BaAgSeF (P4/nmm, no. 129) by r²SCAN -> theoretical minimum direct band gap 1.739 eV
10H-silicon carbide (P3m1, no. 156), at a pressure of 12 GPa by HSE -> theoretical minimum direct band gap 4.171 eV [measured: SiC (3C, F-43m) at ambient pressure: smallest direct gap = 6.0 eV (298 K)]
MgCdZn$_{4}$Se$_{2}$Te$_{4}$ (C222, no. 21), +3.6% shear deformation between [100] and [010] by DD-RSH-CAM -> theoretical minimum direct band gap 2.347 eV
Sr2GaNbO6 (I4/m) by SCAN -> theoretical minimum direct band gap 3.896 eV [measured: band gap = 3.8 eV (powder, diffuse reflectance)]
Na3SH (Pm-3m) by WC -> theoretical minimum direct band gap 3.362 eV
BSi2P (I-42d) by r2SCAN50 -> theoretical minimum direct band gap 2.948 eV
zinc thioaluminate (ZnAl$_{2}$S$_{4}$) (P$\bar{4}$2m, no. 111) by HSE -> theoretical minimum direct band gap 4.117 eV
FrCs$_{3}$Cl$_{4}$ (Cmmm, no. 65) by MS2 -> theoretical minimum direct band gap 5.291 eV
Rb$_{2}$PdF$_{3}$Cl (Amm2, no. 38), +2.25% shear deformation between [001] and [010] by HSE -> theoretical minimum direct band gap 3.800 eV, total energy per atom referenced to zero strain 0.490 meV per atom, σ$_{shear}$ 0.293 GPa
InGaSe$_{2}$I$_{2}$ (Cm, no. 8) by HISS -> theoretical minimum direct band gap 2.423 eV
In$_{3}$Al$_{2}$P$_{2}$Sb$_{3}$ (R3m, no. 160) by HSE -> theoretical minimum direct band gap 0.292 eV
Rb$_{2}$NaTa$_{3}$O$_{9}$ (P$\bar{3}$m1, no. 164), cell parameters taken from K$_{2}$NaTa$_{3}$O$_{9}$ by HSE -> theoretical minimum direct band gap 3.843 eV